GaAlBSb$_{3}$ (space group Imm2, #44) / r²SCAN / VRH shear modulus G 41.30 GPa / Hill Young's modulus E$_{H}$ 102.2 GPa / Poisson's ratio (Hill) 0.238 / longitudinal wave speed c$_{L}$ in a polycrystal 4.814 km s⁻¹ / v$_{t}$ (polycrystal) 2.824 km s⁻¹ / elastic Debye temperature θ$_{D}$ 317.6 K
Cd$_{3}$HgSe$_{4}$ (space group Pmn2$_{1}$, #31), (110)-oriented surface, t$_{film}$ = 11.3 Å / LDA / electron affinity χ 4.92 eV
Mg$_{5}$SSe$_{4}$ (space group Immm, #71) / r²SCAN (remark: doubtful) / m$_{e}$* 0.31 m_e
Ti3AlC (space group Pm-3m), Bi substituting for Al, 1 in 8 / HSE06 (remark: doubtful: it includes the strain energy of another functional's geometry) / substitution energy 1.28 eV
MgZnO2 (space group P3m1), Al substituting for Zn, 1 in 9 / r²SCAN / unit-cell edge length a 3.262 Å / unit-cell parameter c 5.137 Å / average distance from the dopant site to its 4 nearest neighbors 1.796 Å / volume change per atom 0.110 %
Hf$_{2}$ZrS$_{3}$Se$_{3}$ (space group R3, #146), vanadium-on-Zr substitution, 1 out of 4 / rVV10 / computed widest DOS gap near the Fermi level E$_{F}$ 0.237 eV / computed occupied-unoccupied gap 0.096 eV
BaMgIn$_{3}$, (100) slab, thickness ≈ 7 Å, Ga substituted for the outermost In / r²SCAN / work function Φ 3.22 eV
V$_{2}$CAs$_{2}$ (space group R$\bar{3}$m, #166), nanosheet, 1-layer / r²SCAN+D3(BJ) / mean nearest-neighbor separation 2.252 Å / distance between the outermost atomic planes 6.049 Å / unit-cell edge length a 2.967 Å
Y$_{2}$ScAlN$_{4}$ (space group I$\bar{4}$, #82), O-on-N substitution, O doping level: 6.25% / PBEsol (remark: doubtful: the moment doesn't fit the electron count, so bands are partly filled on this k-mesh) / computed widest DOS gap near the Fermi level E$_{F}$ 2.002 eV / computed occupied-unoccupied gap 0.000 eV
fluorite-type PtIn$_{2}$, Fe-on-In substitution, 1 out of 16 / TM / electronic density of states near the Fermi level (within about 0.4 eV) 0.466 states/eV per atom / spin polarization near E$_{F}$ -16.39 % / largest local magnetic moment (spin contribution) 3.112 μB
Y$_{4}$FeZn$_{3}$ (space group P4/mmm, #123), Ga-on-Zn substitution (14-fold site), 1 out of 12 / r²SCAN / substitution energy -1.02 eV
calcium hafnate (CaHfO$_{3}$) (space group R$\bar{3}$, #148), (10$\bar{1}$1)-oriented surface, t$_{film}$ = 9.1 Å / r²SCAN / surface energy σ 1.43 J/m^2
La3Au8Al3 (space group P-1), neutral Au vacancy (site 3 of 4), 28-atom cell / r²SCAN+SOC / electronic density of states near the Fermi level (within about 0.4 eV) 0.509 states/eV per atom
CaPtAs (space group P$\bar{6}$m2, #187), (11$\bar{2}$0)-oriented surface, t$_{film}$ = 8.4 Å / LDA (remark: doubtful: it includes the strain energy of another functional's geometry) / surface energy σ 1.17 J/m^2
PdAl$_{2}$ (space group Fm$\bar{3}$m, #225), Li-on-Al substitution, 1 out of 32 / HSE12s (remark: doubtful) / electronic density of states near the Fermi level (within about 0.4 eV) 0.299 states/eV per atom
Ti$_{3}$Cu$_{2}$O (space group P4$_{1}$32, #213), (001)-oriented surface, t$_{film}$ = 8.3 Å / vdW-DF-cx (remark: doubtful: it includes the strain energy of another functional's geometry) / surface energy σ 2.61 J/m^2
CdIn$_{11}$Al$_{12}$N$_{24}$ (space group Amm2, #38) / r²SCAN+D3(BJ) (remark: doubtful: the moment doesn't fit the electron count, so bands are partly filled on this k-mesh) / largest local magnetic moment (spin contribution) 0.194 μB
Ti$_{3}$VMo$_{4}$Pd$_{4}$ (space group I4mm, #107) / r²SCAN-L / average volume per atom 15.4 Å3/atom
In$_{2}$Ga$_{2}$S$_{3}$Se$_{3}$ (space group C2, #5) / HSE06 (remark: doubtful: it includes the strain energy of another functional's geometry) / E$_{form}$ -0.55 eV per atom
Fe4CoAl, (110) film, about 8 Å thick / HSE06 (remark: doubtful: the cells may be in different spin or electronic states, so their differences needn't come from the stated change) / work function Φ 4.61 eV
magnesium aluminate spinel (space group Fd$\bar{3}$m, #227), Ge-on-Al substitution, 1 out of 16 / r²SCAN+rVV10 (remark: doubtful: it includes the strain energy of another functional's geometry) / substitution energy 6.56 eV
AgNCO (space group Cmcm), Li substituting for Ag, 1 in 8 / HSE06 / computed widest DOS gap near the Fermi level E$_{F}$ 3.629 eV / computed occupied-unoccupied gap 3.629 eV [experiment: undoped AgNCO (Cmcm): optical gap 4.0 eV (optical)]
Re$_{8}$CrFeSi$_{6}$ (space group I$\bar{4}$2m, #121) / revTPSS / magnetic moment 0.16 Bohr magnetons per atom
Y$_{6}$Ga$_{6}$SeS$_{2}$ (space group C2/m, #12) / PET-MAD-S 1.6 (machine-learned potential) / incompressibility 75 GPa
CoTi$_{2}$Se$_{4}$ (space group C2/m, #12), (001)-oriented surface, t$_{film}$ = 10.7 Å / r²SCAN / magnetic moment 0.39 Bohr magnetons per atom
Ta$_{3}$Ru (space group P4/mmm, #123) / PBEsol / unit-cell edge length a 3.185 Å / unit-cell parameter c 6.496 Å
Ca$_{2}$Ir$_{2}$InSn$_{3}$ (space group Cm, #8), (010)-oriented surface, t$_{film}$ = 4.3 Å / HSE06 / computed band gap 0.00 eV
Mg$_{5}$Se$_{4}$Te (space group I$\bar{4}$m2, #119), (100)-oriented surface, t$_{film}$ = 6.4 Å / HSE06 / electron affinity χ 3.03 eV
VGe (space group P2$_{1}$3, #198), (001)-oriented surface, t$_{film}$ = 9.6 Å / PET-OMat-S (machine-learned potential) / surface energy σ 1.51 J/m^2
Ca$_{2}$Ir$_{4}$ZnGa$_{3}$ (space group P$\bar{4}$m2, #115), neutral Ir-on-Zn antisite, 40 atoms per supercell, pure elements as reference / PBEsol / formation enthalpy 1.22 eV
Ba4SrPbCa2Se6S2 (space group P1) / r²SCAN / computed band gap 2.29 eV
CrCo$_{2}$Ni$_{9}$ (space group P4/mmm, #123), Sn-on-Cr substitution, 1 out of 4 / r²SCAN / electronic density of states near the Fermi level (within about 0.4 eV) 1.080 states/eV per atom / spin polarization near E$_{F}$ -47.40 % / net spin magnetic moment per cell 44.79 μB / largest local magnetic moment (spin contribution) 2.779 μB